Calculated properties

fluorite-type lanthanum dihydride (No. 225), (001) in-plane biaxial strain of +0.5%; r²SCAN; mean atomic volume: 15 Å³/atom; vs lab value: unstrained LaH2 (Fm-3m): volume = 15.09 Å³/atom (diffraction)
antifluorite dipotassium telluride, -1% uniaxial deformation along [001]; PET-OMat-S+D3(BJ) (machine-learned potential); mean atomic volume: 44 Å³/atom; vs lab value: unstrained K2Te (Fm-3m): volume = 45.15 Å³/atom (diffraction)
NaCl-type zirconium monoboride; LDA; mean atomic volume: 14 Å³/atom
NaKBr₂ (No. 123); PET-OMAD-S (machine-learned potential); mean atomic volume: 31 Å³/atom
PtSc (No. 166); PET-OMAD-S (machine-learned potential); mean atomic volume: 17 Å³/atom; vs lab value: PtSc (Pm-3m): volume = 17.45 Å³/atom (diffraction)
face-centered cubic gold; SCAN; mean atomic volume: 17 Å³/atom; vs lab value: volume = 16.88 Å³/atom (293 K, diffraction)
rutile osmium(IV) oxide; LDA; mean atomic volume: 10 Å³/atom; vs lab value: volume = 10.75 Å³/atom (diffraction)
zinc-blende beryllium selenide (No. 216); PBEsol; mean atomic volume: 17 Å³/atom
GaAl3N4 (I-42m); SevenNet-0+D3(BJ) (machine-learned potential); mean atomic volume: 11 Å³/atom
Hf₃ZrN₄ (No. 221); r²SCAN; mean atomic volume: 12 Å³/atom
cubic BAs (F-43m); GFN1-xTB (tight binding); mean atomic volume: 13 Å³/atom; vs lab value: volume = 13.63 Å³/atom (diffraction)
SnNi₂Ti (No. 225), pressure: 8 GPa; PBEsol; mean atomic volume: 13 Å³/atom; vs lab value: SnNi2Ti (Fm-3m) at ambient pressure: volume = 14.11 Å³/atom (diffraction)
LiC (No. 71); PET-OMat-S+D3(BJ) (machine-learned potential); mean atomic volume: 11 Å³/atom; vs lab value: volume = 11.99 Å³/atom (diffraction)
zinc-blende ZnS, -1% uniaxial deformation along [110]; PBE+D3; mean atomic volume: 19 Å³/atom; vs lab value: unstrained ZnS (F-43m): volume = 20.51 Å³/atom (diffraction)
Mg₂LaGe₂ (No. 164); MACE-MPA-0 (machine-learned potential); mean atomic volume: 25 Å³/atom
hcp Cd (P63/mmc); PBEsol; mean atomic volume: 21 Å³/atom; vs lab value: volume = 21.59 Å³/atom (diffraction)
V (Im-3m), +0.75% biaxial strain in the (110) plane; MACE-MPA-0 (machine-learned potential); mean atomic volume: 13 Å³/atom; vs lab value: unstrained V (Im-3m): volume = 13.94 Å³/atom (diffraction)
sodium hydrogen fluoride (NaHF₂) (No. 140); revPBE; mean atomic volume: 11 Å³/atom; vs lab value: NaHF2 (R-3m): volume = 11.98 Å³/atom (diffraction)
wurtzite BP (P63mc); PBE+D3; mean atomic volume: 12 Å³/atom; vs lab value: BP (F-43m): volume = 11.68 Å³/atom (diffraction)
AlAu₂Hf (No. 225); PBEsol; mean atomic volume: 17 Å³/atom
cubic Laves phase Ni₂Y; r²SCAN; mean atomic volume: 15 Å³/atom; vs lab value: volume = 15.26 Å³/atom (diffraction)
KLi3Br4 (Pm-3m); PBE; mean atomic volume: 27 Å³/atom
α′-InAg₃ (No. 221), (001) in-plane biaxial strain of -0.5%; PBEsol (remark: doubtful: the k-mesh, or the interpolation on it, may be too coarse); mean atomic volume: 18 Å³/atom; vs lab value: unstrained InAg3 (Pm-3m): volume = 17.79 Å³/atom (diffraction)
GaInN₂ (No. 160); LDA; mean atomic volume: 13 Å³/atom